Calculated properties

When TiCoAgAl in #99 (-1.2% biaxial strain in the (001) plane) is calculated with PBEsol, the theoretical band gap is 0.00 eV.
When D022 VPd$_3$ in #139 (-2.4% biaxial strain in the (001) plane) is calculated with PBEsol, the electronic DOS in a window of about ±0.2 eV centered on the Fermi energy is 0.811 states/eV per atom, the ⟨v$_F$⟩ is 3.197 10⁵ m/s, the spin polarisation near the Fermi level is 19.78 %, the maximum local spin moment is 0.380 μ_B and the ⟨σ$_∥$⟩ (tension positive) is -7.078 GPa.
We ran PBE on Rb2As3 in Fmmm and found that its average volume per atom is 37.2 Å³ per atom.
Measurements on In0.5Ga1.5O3 (alloy, monoclinic beta-Ga2O3 type (dominant), C2/m) find a band gap of 4.55 eV (film). When InGa$_3$O$_6$ in #8 (at 3 GPa) is calculated with HSE06@PBE, the theoretical minimum direct energy gap is 3.555 eV.